Computed values

crystal & space group & system & method & remark & result & lab value \\
\hline
ZnGa2Se4 & P-42m & - & DFT (LDA) & - & enthalpy of formation -0.62 eV atom⁻¹ & - \\
SrCaPt3Zn & R3m & at 15 GPa & DFT-PBEsol & without LO-TO splitting & highest Γ-point phonon frequency 292 1/cm & - \\
Ba2AlO3Cl & P4/nmm & - & DFT-PBEsol & - & elastic stiffness constant C13 37.68 GPa; elastic stiffness constant C33 65.44 GPa; elastic stiffness constant C44 34.28 GPa; ν (Hill average) 0.252; speed of sound (longitudinal, polycrystalline) 4.623 km/s; aggregate shear-wave velocity VS 2.662 km/s & - \\
In4PAs2Sb & Pmm2 & - & DFT-PBEsol & - & Debye temperature from elastic constants 234.9 K & - \\
LiScRhAs & F-43m & on the lattice of LiScRhSb & r²SCAN50 & - & theoretical minimum direct energy gap 2.038 eV & - \\
CaClI & C2/m & +3% uniaxial strain along [001] & rVV10 & - & cell volume per atom 34.6 Å3/atom & - \\
CdSiS3 & R-3 & on the lattice of ZnSiS3 & r²SCAN+D3(BJ) & - & lowest zone-center optical phonon frequency (negative if imaginary) 67.21 1/cm & - \\
MoPd6Al & P4/mmm & - & DFT-r2SCAN & - & D_calc 10.73 g/cm³; mean nearest-neighbour distance 2.748 Å; lattice parameter a 3.889 Å; lattice constant c 7.787 Å; mean bond length between the Pd site and its 12 nearest neighbours 2.751 Å & - \\
FeF4 & Cmmm & +0.75% uniaxial strain along [100] & LC-ωPBE & not the ground state & max. atomic spin moment ms 3.246 μB & - \\
Zn6Se5O & P31m & - & DFT-PBEsol & - & speed of sound (longitudinal, polycrystalline) 4.519 km/s; aggregate shear-wave velocity VS 2.317 km/s; Debye temperature from elastic constants 283.9 K & - \\
RhAu & I41/amd & - & DFT-PBEsol & - & theoretical band gap Eg 0.00 eV & - \\
BaB2GeO6 & R-3 & -1.5% uniaxial strain along [0001] & DFT-HSE06 & - & theoretical minimum direct energy gap 6.239 eV & - \\
beta-TeO3 & - & at 6 GPa & DFT (LDA) & - & cell volume per atom 10.5 Å3/atom & TeO3 (R-3c) at ambient pressure: volume = 11.27 Å³/atom (diffraction) \\
InAl2N3 & P-3m1 & +0.8% uniaxial strain along [11-20] & HSE12 & - & theoretical band gap Eg 4.16 eV & - \\
LiNaMoSe4 & I-4 & - & DFT (LDA) & doubtful: it relaxed to a cell whose proportions differ from the given one's by over 8% & lowest zone-center optical phonon frequency (negative if imaginary) -29.73 1/cm; mean clamped-ion dielectric constant 5.750; long-wavelength refractive index n∞ averaged over polarisation directions 2.398 & - \\
C2HgN2Se2 & P21/c & - & PET-MAD-S 1.6+D3(BJ) (machine-learned potential) & - & cell volume per atom 21.3 Å3/atom & - \\
Al3Sn & Pm-3m & - & r²SCAN+D3(BJ) & - & enthalpy of formation 0.23 eV atom⁻¹ & - \\
Li2CdTiO4 & I-4 & - & DFT-PBEsol & - & theoretical band gap Eg 3.06 eV & - \\
CrMo3Ru2 & R-3m & -1.2% biaxial strain in the (11-20) plane & r²SCAN+SOC & - & cell volume per atom 14.4 Å3/atom & - \\
Li2AlGaSe4 & I-4 & - & DFT-r2SCAN & - & electron effective mass m* 0.31 m₀ & - \\
Nb & Fd-3m & - & OFR2 & - & theoretical band gap Eg 0.00 eV & Nb (Im-3m): band gap = 0 eV (a metal, no gap) \\
TaZr3C2N2 & P-6m2 & - & DFT-PBEsol & - & cell volume per atom 11.8 Å3/atom & - \\
BaPdO3 & P63mc & - & PBEsol+U & - & total (electronic + ionic) dielectric constant 15.0 & - \\
InGa3AlP5 & R3m & - & PET-OMAD-S (machine-learned potential) & - & cell volume per atom 21.2 Å3/atom & - \\